r²SCAN+rVV10 predicts that Na8PdBi7Sb2 (space group P4/mmm, tetragonal) has a mean atomic volume of 26.6 Å3/atom.
r²SCAN+rVV10 gives CsBrCl2 (space group Pnma) a mean atomic volume of 33.8 Å3/atom.
r2SCAN predicts that MgIr4Al3 (space group P4/mmm, tetragonal) has a mean atomic volume of 13.7 Å3/atom.
r2SCAN gives hexagonal BiPO4 a mean atomic volume of 15.3 Å3/atom. When BiPO4 (P3221) is measured, the volume is 15.08 Å³/atom (diffraction).
r²SCAN+rVV10 gives Cu2HgSiTe4 (space group P-42m, tetragonal) a mean atomic volume of 27.7 Å3/atom.
HSE06+D3 predicts that C2N4S2 (space group C2/m) has a mean atomic volume of 15.2 Å3/atom.
r²SCAN+D4 gives LiBiSeBr2 (space group Cmcm) a mean atomic volume of 25.7 Å3/atom.
r2SCAN gives SrBi2 (space group Cmcm, orthorhombic) a mean atomic volume of 34.1 Å3/atom.
r2SCAN predicts that Li4(O2)F3 (space group C2/m, monoclinic) has a mean atomic volume of 8.9 Å3/atom.
rev-vdW-DF2 gives SrAlSi (space group P-6m2, hexagonal) a mean atomic volume of 24.5 Å3/atom.
r²SCAN+rVV10 gives Na11Si6As5Te22 (space group C2, monoclinic) a mean atomic volume of 29.9 Å3/atom.
r2SCAN gives diaspore (AlO(OH)) a mean atomic volume of 7.3 Å3/atom. Experiment gives it a volume of 7.38 Å³/atom (diffraction).
r²SCAN+rVV10 predicts that α-HgS has a mean atomic volume of 23.8 Å3/atom. Experimentally, it has a volume of 23.55 Å³/atom (diffraction).
r²SCAN+rVV10 gives LiSrBi (space group P63/mmc, hexagonal) a mean atomic volume of 29.1 Å3/atom.
r2SCAN gives Li2ZnMo2N4 (space group P63mc, hexagonal) a mean atomic volume of 9.2 Å3/atom.
r2SCAN gives Cd3Si8C8 (space group P3m1, trigonal) a mean atomic volume of 12.1 Å3/atom.